Computed values

## RuSi in P2₁/c, No. 14, on the lattice of CoSi
HSE12s results
calculated bandgap energy: 0.00 eV
experiment: unstrained RuSi (P213): band gap = 0.26 eV (electrical transport)

## HgGa₂Se₄ in P4̄2m, No. 111
B1WC results
calculated bandgap energy: 1.67 eV
experiment: HgGa2Se4 (defect chalcopyrite, I-4): band gap = 1.95 eV (298 K)

## H₄SnP₂F₂ in C2/m, No. 12, -1% biaxial strain in the (001) plane
r²SCAN+D3(BJ) results
calculated bandgap energy: 1.69 eV

## BiSb3S4Te2 in Cm, +2% uniaxial strain along [010]
HISS results
calculated bandgap energy: 1.04 eV

## Ag2ZnSnTe4 in I-4, +1.5% biaxial strain in the (001) plane
GW (G0W0@HSE06) results
calculated bandgap energy: 0.94 eV

## CuAu-I-type MnPd, +1% biaxial strain in the (001) plane
HSE results
calculated bandgap energy: 0.00 eV

## Sc₂TeS in P6₃/mmc, No. 194
r²SCAN results
calculated bandgap energy: 0.00 eV

## MgAs₂ in I4₁22, No. 98
optB86b-vdW results
calculated bandgap energy: 0.77 eV